Simulation summary

Task: estimate the GGA-PBE result for LiSr2Pt [Fm-3m].
Answer: volume 27.5 Å³/atom

Task: estimate the HSE result for TiP2Se3S3 [P-3].
Answer: theoretical least direct gap 2.09 eV

Q: What does r²SCAN give for LuNi4Sn [F-43m]?
A: The bulk modulus is 159 GPa.

Task: estimate the r²SCAN+U result for manganese titanium fluoride (MnTiF7) [C2/c, monoclinic].
Answer: volume 14.5 Å³/atom

Q: What does r²SCAN give for Cd1 N2 Si1 [Pna21, orthorhombic]?
A: The density is 5.90 g/cm³, the energy above competing phases is 17 meV/atom and the cohesive energy is 4.56 eV/atom.

Q: What does HSE give for barium cobalt sulfide (BaCo2S3) [Cmcm, orthorhombic]?
A: The theoretical least direct gap is 2.49 eV.

Q: What does r²SCAN+U give for As2 O9 Sr2 V1 [Cc, monoclinic]?
A: The volume is 13.0 Å³/atom.

Q: What does r²SCAN give for KAg2F6 [P4/m]?
A: The density is 4.05 g/cm³, the energy above competing phases is 23 meV/atom, the cohesive energy is 3.02 eV/atom and the states at Fermi level is 0.12 per eV per atom.

Q: What does HSE give for Cu2 Se4 Si1 Sr1 [Ama2, orthorhombic]?
A: The volume is 23.6 Å³/atom.

Q: What does r²SCAN+rVV10 give for Mn1 O6 Sb2 Sc1 [P-1, triclinic]?
A: The density is 4.74 g/cm³, the energy above competing phases is 70 meV/atom and the cohesive energy is 5.22 eV/atom.

Task: estimate the HSE result for rock-salt CsI.
Answer: theoretical least direct gap 4.86 eV and density 3.61 g/cm³
As measured, CsI (Pm-3m) has a band gap of 6.2 eV and a density of 4.53 g/cm³ (undoped).

Task: estimate the r²SCAN+U result for cobalt hafnium fluoride (CoHfF6) [P312, trigonal].
Answer: shear modulus 28.9 GPa and Young's modulus 71 GPa

Task: estimate the PBEsol+DMFT at 600 K, paramagnetic result for sodium technetium iodide (Na2TcI6) [R-3, rhombohedral] (double counting: following, kelvin: 600).
Answer: paramagnet's largest lasting local moment along one axis by DMFT 2.9 μB and largest instantaneous local moment along one axis by DMFT 3.15 μB

Q: What does r²SCAN give for Am1 As1 S1 [P4/nmm, tetragonal]?
A: The net moment is 1.98 μB/atom.

Q: What does r²SCAN give for 9R-BaMnO3 [R-3m]?
A: The net moment is 0.00 μB/atom.

Q: What does r²SCAN give for hexagonal Laves phase ScFe2 [P63/mmc, hexagonal]?
A: The volume is 14.6 Å³/atom.
Experimentally, ScFe2 (Fd-3m) has a volume of 14.53 Å³/atom (diffraction).

Task: estimate the HSE result for lead gold bromide (PbAu2Br4) [P-1, triclinic].
Answer: theoretical band gap 1.93 eV

Q: What does HSE give for potassium gold rhodium chloride (K2AuRhCl6) [Fm-3m, cubic]?
A: The theoretical band gap is 0.99 eV.

Task: estimate the r²SCAN+U result for strontium chromium oxide (Sr2CrO3) [Imm2, orthorhombic].
Answer: density 5.12 g/cm³

Q: What does HSE give for thallium silver selenide (TlAgSe) [Pnma, orthorhombic]?
A: The theoretical band gap is 1.00 eV.

Task: estimate the HSE result for sodium thallium tantalum fluoride (NaTlTaF7) [Cmcm, orthorhombic].
Answer: theoretical least direct gap 6.35 eV

Q: What does HSE give for yttrium protactinium selenide (YPaSe4) [P2/c, monoclinic]?
A: The theoretical band gap is 2.26 eV.

Task: estimate the r²SCAN result for the Mn-Fe-Ir compound Mn5FeIr4 [I41md, tetragonal].
Answer: net moment 0.00 μB/atom

Q: What does r²SCAN+rVV10 give for chalcopyrite ZnSiAs2 [I-42d, tetragonal]?
A: The net moment is 0.00 μB/atom.